Calculated properties

1. tetragonal Al$_2$RhTa (space group No. 123): MACE-MPA-0 (machine-learned potential) G$_H$ 59.93 GPa, isotropic Young's modulus in the Voigt–Reuss–Hill (VRH) scheme 162.2 GPa, C11 248.1 GPa, C12 159.1 GPa, C13 166.9 GPa, C33 191.3 GPa
2. rhombohedral Ca$_2$ClP (space group No. 166): PBEsol volumetric mass density 2.470 g/cm3, nearest-neighbor distance averaged over all atoms 2.852 angstrom, lattice constant a 4.135 angstrom, cell length c 19.97 angstrom, ⟨d⟩ from the Cl site to its 6 NNs 3.043 angstrom
3. zinc blende cadmium(II) telluride, -1.5% uniaxial strain along [001]: PBEsol cell volume per atom 34.3 Å³ per atom [lab value: unstrained CdTe (F-43m): volume 34.01 Å³/atom (diffraction)]
4. SrRh2Ge2 (space group I4/mmm): PBEsol bulk modulus 98 GPa
5. tetragonal Si$_2$Sn (space group No. 119), on the lattice of GeSi2: AM05 density of states within about 0.2 eV of the Fermi energy 0.039 states/eV per atom
6. trigonal C$_2$NbTa$_3$ (space group No. 156): PET-OMat-S (machine-learned potential) cell volume per atom 14.0 Å³ per atom
7. wurtzite AlN (space group P63mc), -1% biaxial strain in the (0001) plane: LDA m$_h$* (harmonic average over directions) 0.685 m0, strain energy per atom 3.076 meV per atom, mean biaxial stress (tension positive) -4.900 GPa
8. rhombohedral AlInN$_2$ (space group No. 166): PBEsol volumetric mass density 6.778 g/cm3, nearest-neighbor distance averaged over all atoms 2.139 angstrom, lattice constant a 3.074 angstrom, cell length c 15.25 angstrom, ⟨d⟩ from the In site to its 6 NNs 2.283 angstrom
9. tetragonal InN$_2$Sc (space group No. 115): GW (G0W0@PBE) calculated energy band gap 2.09 eV
10. tetragonal AgAlPtRu (space group No. 119), on the lattice of TiRuAgAl: PBE (remark: doubtful) magnetic moment 0.20 Bohr magnetons per atom
11. zinc blende gallium(III) antimonide, +2.25% uniaxial strain along [111]: PBE0 calculated smallest valence-to-conduction band gap at the same k-point 1.338 eV [lab value: unstrained GaSb (zincblende, F-43m): band gap 0.75 eV (300 K)]
12. B2AsSb (space group P-4m2), +3.6% biaxial strain in the (001) plane: PBEsol lattice constant a 3.658 angstrom, cell length c 4.911 angstrom, volumetric mass density 5.515 g/cm3, nearest-neighbor distance averaged over all atoms 2.178 angstrom, min. B–1NN distance 2.152 angstrom, maximum first-shell bond length around boron 2.257 angstrom
13. tetragonal Al$_2$IrRh (space group No. 123): PBEsol volumetric mass density 10.93 g/cm3, nearest-neighbor distance averaged over all atoms 2.582 angstrom, mean interatomic distance between iridium and its 8 nearest neighbouring atoms 2.582 angstrom, mean interatomic distance between rhodium and its 8 nearest neighbouring atoms 2.582 angstrom
14. trigonal C$_2$TaV (space group No. 164): PBEsol density of states within about 0.2 eV of the Fermi energy 0.561 states/eV per atom, mean Fermi velocity ⟨v$_F$⟩ 3.402 10⁵ m/s, G$_H$ 181.6 GPa, isotropic Young's modulus in the Voigt–Reuss–Hill (VRH) scheme 453.6 GPa, C11 512.4 GPa, C12 124.0 GPa
15. RbLaS2 (space group R-3m): PBEsol G$_H$ 23.08 GPa, isotropic Young's modulus in the Voigt–Reuss–Hill (VRH) scheme 58.23 GPa, C11 80.27 GPa, C12 25.28 GPa, C13 24.26 GPa
16. rhombohedral CuNi (space group No. 166), on the lattice of PtCu: PBEsol (remark: doubtful) magnetic moment 0.15 Bohr magnetons per atom
17. hcp Sc (space group P63/mmc): PBEsol bulk modulus 58 GPa [lab value: bulk modulus 56.6 GPa (hexagonal)]
18. CaAg3 (space group Pm-3m): PBE density of states within about 0.4 eV of the Fermi energy 0.449 states/eV per atom, maximum zone-centre vibrational frequency of the computational cell 186.0 cm^-1, mixing enthalpy (reference states: Ca and Ag, both in space group Fm$\bar{3}$m) -156.4 meV per atom
19. cubic Mg$_3$S$_4$Zn (space group No. 215): PET-OMAD-S (machine-learned potential) polycrystalline transverse sound velocity 2.776 km s⁻¹, elastic-constant Debye temperature T$_D$ 333.3 K
20. monoclinic tantalum diphosphide (space group No. 12): PBEsol bulk modulus 177 GPa
21. ZrNbMo2 (space group Fm-3m): MACE-MPA-0 (machine-learned potential) E$_{form}$ -0.01 eV per atom
22. cubic trilithium antimonide (space group No. 225), -1.6% uniaxial strain along [110]: PBEsol bulk modulus 35 GPa
23. trigonal CHfMoN (space group No. 156): PET-OMAD-S (machine-learned potential) softest optical mode frequency at q = 0 (negative if unstable) 146.9 cm^-1
24. trigonal Sb$_2$SrZn$_2$ (space group No. 164), +1.5% biaxial strain in the (0001) plane: PBE cell volume per atom 28.5 Å³ per atom [lab value: unstrained Sb2SrZn2 (P-3m1): volume 27.06 Å³/atom (diffraction)]